Calculated properties

trigonal Cd3HgS2Te2 (P3m1, #156) (+1% [0001] uniaxial strain) was studied in AM05, where its strain energy equals 0.530 meV per atom and its σ_uniaxial (tensile > 0) equals 0.592 GPa.
Within HSE03, ω-Zr (P6/mmm, #191) (remark: without LO-TO splitting) is found to have a top zone-centre optical mode of 162 1/cm.
trigonal Sc2Te (P-3m1, #164) was studied in PBEsol, where its K_0 equals 60 GPa.
Within AM05, Zn4Si (Im-3m) is found to have an average volume per atom of 16.7 Å3/atom.
hexagonal YNiSi (P6_3/mmc, #194) was studied in PET-OMat-S (machine-learned potential), where its K_0 equals 100 GPa.
Within PBEsol, TiNiGe half-Heusler is found to have a K_0 of 161 GPa.
WC-type NbN (P-6m2) was studied in HSE06, where its density of states N(E) averaged over approximately E_F ± 0.2 eV equals 0.026 states/eV per atom.
In the lab, Ti2AlC (P63/mmc) shows a density of 4.1 g/cm³ (211 MAX phase) and a = 3.04, c = 13.6 Å (powder, XRD). Ti2AlC MAX phase was studied in r²SCAN, where its crystal density equals 4.036 g/cc, its average nearest-neighbor distance ⟨d_NN⟩ equals 2.299 Å, its cell length a equals 3.055 Å, its c-axis lattice parameter equals 13.72 Å and its avg. NN distance at the Ti site (3 neighbors) equals 2.103 Å.
wurtz-stannite Ag2CdSiS4 (+2.4% equibiaxial strain in (010)) was studied in MACE-MPA-0+D3(BJ) (machine-learned potential), where its average volume per atom equals 22.3 Å3/atom.
rhombohedral MgCd4Se2Te3 (R3m, #160) (P = 4 GPa) was studied in r²SCAN, where its average volume per atom equals 29.9 Å3/atom.
monoclinic TiTe3 (P2_1/m, #11) (P = 8 GPa) was studied in HSE06+D3(BJ), where its average volume per atom equals 22.1 Å3/atom.
Within PBEsol, rhombohedral GeSb3 (R-3m, #166) is found to have an average volume per atom of 27.3 Å3/atom.